* tungsten digermanide (#139), [110] axis strained uniaxially by +1%: BLYP (remark: without LO-TO splitting) highest Γ-point phonon frequency 242 cm⁻¹
* ZnNiP (#139): PET-OMat-S (machine-learned potential) (remark: without LO-TO splitting) highest Γ-point phonon frequency 374 cm⁻¹
* NaGeSb (#160): SevenNet-l3i5+D3(BJ) (machine-learned potential) (remark: doubtful: it relaxed to a cell whose proportions differ from the given one's by over 8%; without LO-TO splitting) highest Γ-point phonon frequency 168 cm⁻¹
* SnZrCl6 (#148): hybrid DFT (HSE06) (remark: without LO-TO splitting) highest Γ-point phonon frequency 327 cm⁻¹
* Mn3PdC (#221): MACE-MPA-0 (machine-learned potential) (remark: not the ground state; without LO-TO splitting) highest Γ-point phonon frequency 599 cm⁻¹
* VSTe (#156): r²SCAN+D3(BJ) (remark: without LO-TO splitting) highest Γ-point phonon frequency 328 cm⁻¹
* KNaMg2As2 (P4mm): PBE0 (remark: without LO-TO splitting) highest Γ-point phonon frequency 307 cm⁻¹
* indium monoantimonide, +1% biaxial strain parallel to (001): DFT (r2SCAN) (remark: without LO-TO splitting) highest Γ-point phonon frequency 172 cm⁻¹ [experiment: unstrained InSb (F-43m): highest zone-centre phonon 184.8 cm⁻¹]
* In4Ga3P3As4 (R3m), -3% uniaxial strain along [0001]: PET-OMat-S (machine-learned potential) (remark: without LO-TO splitting) highest Γ-point phonon frequency 351 cm⁻¹
* ZnIn3AsTe4 (P1): DFT (r2SCAN) (remark: without LO-TO splitting) highest Γ-point phonon frequency 218 cm⁻¹
* Ca2ZnNi2 (#71): PET-OMat-S (machine-learned potential) (remark: without LO-TO splitting) highest Γ-point phonon frequency 229 cm⁻¹
* CuCd2GaS4 (#82): PET-MAD-S 1.6 (machine-learned potential) (remark: without LO-TO splitting) highest Γ-point phonon frequency 333 cm⁻¹
* Sr2BN2I (#166): BEEF-vdW (remark: without LO-TO splitting) highest Γ-point phonon frequency 1694 cm⁻¹
* Cu3AlNi2 (#156): DFT (PBEsol) (remark: without LO-TO splitting) highest Γ-point phonon frequency 365 cm⁻¹
* La2GaAl (#160): HSE06+D3(BJ) (remark: without LO-TO splitting) highest Γ-point phonon frequency 315 cm⁻¹
* BaPdNiSi (R3m): DFT (PBEsol) (remark: without LO-TO splitting) highest Γ-point phonon frequency 326 cm⁻¹
* BaBeGeO4 (Cm), on the lattice of BaBeSiO4: DFT (PBEsol) (remark: without LO-TO splitting) highest Γ-point phonon frequency 915 cm⁻¹
* SnGe7Si4 (P3m1): PET-MAD-S 1.6 (machine-learned potential) (remark: without LO-TO splitting) highest Γ-point phonon frequency 398 cm⁻¹
* LaPtGe3 (#107), uniaxial ε_[001] = +3%, ε⊥ = 0: DFT (PBEsol) (remark: without LO-TO splitting) highest Γ-point phonon frequency 226 cm⁻¹
* MgAg2Zn3 (P6/mmm): PET-OMat-S (machine-learned potential) (remark: without LO-TO splitting) highest Γ-point phonon frequency 254 cm⁻¹
* 1T-niobium(IV) selenide: HSE06+D3(BJ) (remark: without LO-TO splitting) highest Γ-point phonon frequency 336 cm⁻¹
* Se4O9 (#148), -2% biaxial strain parallel to (0001): MACE-MPA-0+D3(BJ) (machine-learned potential) (remark: without LO-TO splitting) highest Γ-point phonon frequency 725 cm⁻¹
* FePt2Ni (P4/mmm), -2.25% uniaxial strain along [001]: hybrid DFT (HSE06) (remark: doubtful: the result may have an error that comes from the set-up or the analysis; without LO-TO splitting) highest Γ-point phonon frequency 240 cm⁻¹
* Sn4CO (#10): DFT (PBEsol) (remark: without LO-TO splitting) highest Γ-point phonon frequency 406 cm⁻¹
* Cd2GaAl2 (#10): DFT (PBEsol) (remark: without LO-TO splitting) highest Γ-point phonon frequency 240 cm⁻¹
* Nb2RuCu (P4/mmm): hybrid DFT (HSE06) (remark: without LO-TO splitting) highest Γ-point phonon frequency 263 cm⁻¹
* LaTiPt2Ge2 (#164): DFT (PBEsol) (remark: without LO-TO splitting) highest Γ-point phonon frequency 229 cm⁻¹
* TiSi3C4 (#38), +1% biaxial strain parallel to (001): DFT (r2SCAN) (remark: without LO-TO splitting) highest Γ-point phonon frequency 817 cm⁻¹
* Ta8In (#139), same cell size and shape as Ta8Al: DFT (PBEsol) (remark: without LO-TO splitting) highest Γ-point phonon frequency 194 cm⁻¹
* Cu2TlAlS4 (#121): DFT (PBEsol) (remark: without LO-TO splitting) highest Γ-point phonon frequency 449 cm⁻¹
* α-Ga2O3 (R-3c): DFT (r2SCAN) (remark: without LO-TO splitting) highest Γ-point phonon frequency 700 cm⁻¹ [experiment: Ga2O3 (corundum, R-3c): highest zone-centre phonon 686.7 cm⁻¹ (film, Raman scattering)]
* ZnSc2O (#160): hybrid DFT (HSE06) (remark: without LO-TO splitting) highest Γ-point phonon frequency 414 cm⁻¹